[r2SCAN+rVV10 with independent particles and r2SCAN+rVV10's gap] rhombohedral antimony telluride, on the r2SCAN+rVV10 structure: clamped-ion dielectric permittivity ε(∞) = 42.1; vs experiment: electronic permittivity = 51 (in the basal plane, 300 K, infrared reflectance)
[r²SCAN] cubic barium zirconate (remark: the highest polar mode's): frequency of the q = 0 transverse optical mode = 495 cm-1
[rVV10] perovskite KMgF3 [Pm-3m]: mean atomic volume = 12.9 Å³ per atom; vs experiment: volume = 12.67 Å³/atom (diffraction)
[r²SCAN] orthorhombic SiSe2 [Ibam]: enthalpy of formation = -0.52 eV/atom; vs experiment: formation enthalpy = -180 kJ/mol (298 K, thermochemical tables)
[G₀W₀@PBE] scheelite calcium tungstate, on the r2SCAN structure: calculated Eg = 6.33 eV
[revPBE+D3] calcite-type iron borate [No. 167] (remark: D3 may have made this false): enthalpy of formation = -1.79 eV/atom
[r2SCAN-L] spinel trinickel tetrasulfide: net magnetization = 0.00 Bohr magnetons per atom
[BLYP] La3Si2 [No. 127]: enthalpy of formation = -0.56 eV/atom
[vdW-DF2] zircon-type lutetium orthovanadate: cell parameter a = 7.165 Å, cell parameter along the c axis = 6.386 Å; vs experiment: a = 7.026, c = 6.231 Å (zircon)
[HSE06+D3] chalcopyrite magnesium silicon phosphide [No. 122]: cell parameter a = 5.666 Å, cell parameter along the c axis = 9.989 Å; vs experiment: a = 5.72, c = 10.12 Å (chalcopyrite, 298 K)
[B3LYP] bismuth tellurochloride [No. 186]: cell parameter a = 4.379 Å, cell parameter along the c axis = 15.042 Å; vs experiment: a = 4.245, c = 12.399 Å (hexagonal layered low-pressure phase, single crystal, single-crystal XRD)
[optB86b-vdW] AuBe5-type Ni5Zr: enthalpy of formation = -0.34 eV/atom; vs experiment: formation enthalpy = -210 kJ/mol